{"formula": "trigonal In4PAs2Sb", "sg": "#156", "case": "ordered P3m1 structure with 20% unlike-atom pairs", "xc": "DFT (r2SCAN)", "mean atomic volume [Å³/atom]": 29.4}
{"formula": "monoclinic LiBiHf2O6", "sg": "#12", "case": "under biaxial strain of +0.8% in the (001) plane", "xc": "MACE-MPA-0+D3(BJ) (machine-learned potential)", "mean atomic volume [Å³/atom]": 15.3}
{"formula": "rhombohedral TiCrC2", "sg": "#166", "case": "under biaxial strain of -0.8% in the (0001) plane", "xc": "PET-MAD-S 1.6 (machine-learned potential)", "mean atomic volume [Å³/atom]": 9.1}
{"formula": "orthorhombic MnFePt2", "sg": "#47", "xc": "MACE-MPA-0 (machine-learned potential)", "remark": "not the ground state", "mean atomic volume [Å³/atom]": 14.4}
{"formula": "rhombohedral Zr3Sn3N8", "sg": "#146", "xc": "DFT (PBE)", "mean atomic volume [Å³/atom]": 15.9}
{"formula": "orthorhombic Co4Pt2TiNiAl8", "sg": "#44", "case": "under biaxial strain of +1% in the (001) plane", "xc": "PET-MAD-S 1.6 (machine-learned potential)", "mean atomic volume [Å³/atom]": 13.0}
{"formula": "cubic PbVO3", "xc": "DFT (PBE)", "mean atomic volume [Å³/atom]": 11.8, "experimental value": "PbVO3 (P4mm): volume = 13.53 Å³/atom (300 K, diffraction)"}
{"formula": "simple cubic Sb", "xc": "SCAN", "mean atomic volume [Å³/atom]": 29.1, "experimental value": "volume = 31.55 Å³/atom (diffraction)"}
{"formula": "D019 Ti3Al", "xc": "DFT (PBE)", "mean atomic volume [Å³/atom]": 16.7, "experimental value": "volume = 16.72 Å³/atom (300 K, diffraction)"}
{"formula": "tetragonal SiS2", "sg": "I-42d", "case": "-4.5% uniaxial strain along [100]", "xc": "DFT (PBE)", "mean atomic volume [Å³/atom]": 22.3, "experimental value": "unstrained SiS2 (I-42d): volume = 21.34 Å³/atom (diffraction)"}
{"formula": "CaC2", "sg": "I4/mmm", "xc": "DFT (PBEsol)", "mean atomic volume [Å³/atom]": 15.5, "experimental value": "CaC2 (P-1): volume = 16.32 Å³/atom (diffraction)"}
{"formula": "trigonal TaWC2", "sg": "#156", "xc": "DFT (r2SCAN)", "mean atomic volume [Å³/atom]": 13.3}
{"formula": "orthorhombic Mg6As2BiSb", "sg": "#42", "xc": "SevenNet-l3i5 (machine-learned potential)", "mean atomic volume [Å³/atom]": 27.5}
{"formula": "monoclinic Ni4SiGe3", "sg": "#6", "xc": "DFT (PBEsol)", "mean atomic volume [Å³/atom]": 12.8}
{"formula": "rhombohedral BiRuFe2O6", "sg": "#146", "xc": "SevenNet-0 (machine-learned potential)", "mean atomic volume [Å³/atom]": 12.1}
{"formula": "ZrMo2 Laves phase", "xc": "DFT (r2SCAN)", "mean atomic volume [Å³/atom]": 18.2, "experimental value": "volume = 17.92 Å³/atom (diffraction)"}
{"formula": "DyFe3Ga9", "sg": "C2/m", "xc": "DFT (PBE)", "mean atomic volume [Å³/atom]": 15.4}
{"formula": "rhombohedral Li2TaNbO6", "sg": "#148", "case": "under 8 GPa pressure", "xc": "PET-OMat-S+D3(BJ) (machine-learned potential)", "mean atomic volume [Å³/atom]": 10.2}
{"formula": "trigonal In4Se3S", "sg": "#156", "xc": "r2SCAN+D3(BJ)", "mean atomic volume [Å³/atom]": 28.9}
{"formula": "tetragonal Mg2CdPI2Cl", "sg": "#123", "xc": "PET-OMAD-S (machine-learned potential)", "mean atomic volume [Å³/atom]": 25.7}
{"formula": "hexagonal InGaSSe", "sg": "#187", "xc": "PET-OMAD-S+D3(BJ) (machine-learned potential)", "mean atomic volume [Å³/atom]": 23.6}
{"formula": "rhombohedral Cu4SbCo3O8", "sg": "#166", "xc": "PBE+U", "mean atomic volume [Å³/atom]": 12.2}
{"formula": "tetragonal Ba3ZrHf2O9", "sg": "#123", "case": "under biaxial strain of -0.5% in the (001) plane", "xc": "DFT (PBEsol)", "mean atomic volume [Å³/atom]": 14.3}
{"formula": "cubic In4PN3", "sg": "#215", "xc": "DFT-LDA", "mean atomic volume [Å³/atom]": 17.5}
{"formula": "trigonal InAl2BN4", "sg": "#156", "xc": "DFT (PBE)", "mean atomic volume [Å³/atom]": 10.7}
{"formula": "calcite-type ScBO3", "case": "under biaxial strain of +2% in the (11-20) plane", "xc": "CHGNet 0.3.0 (machine-learned potential)", "mean atomic volume [Å³/atom]": 10.5, "experimental value": "unstrained ScBO3 (R-3c): volume = 9.93 Å³/atom (diffraction)"}
{"formula": "rhombohedral BaSc2SnO6", "sg": "#155", "case": "under 8 GPa pressure", "xc": "rigid-ion Morse (force field)", "mean atomic volume [Å³/atom]": 12.6}
{"formula": "ZrTaC2", "sg": "Pmm2", "xc": "DFT (PBE)", "mean atomic volume [Å³/atom]": 12.6}
{"formula": "4H-SiC", "case": "initial symmetry P63mc", "xc": "SCAN", "mean atomic volume [Å³/atom]": 10.3, "experimental value": "SiC (24-layer polytype, R3m): volume = 10.37 Å³/atom (diffraction)"}
{"formula": "hexagonal HfZrMo2N4", "sg": "#187", "case": "under biaxial strain of -1% in the (0001) plane", "xc": "PET-OMat-S (machine-learned potential)", "mean atomic volume [Å³/atom]": 10.9}
{"formula": "orthorhombic Cd3AsBi", "sg": "#67", "xc": "AM05", "remark": "doubtful: it relaxed to a cell whose proportions differ from the given one's by over 8%", "mean atomic volume [Å³/atom]": 27.6}
{"formula": "monoclinic In4GaScN6", "sg": "#8", "xc": "PET-MAD-S 1.6 (machine-learned potential)", "mean atomic volume [Å³/atom]": 14.6}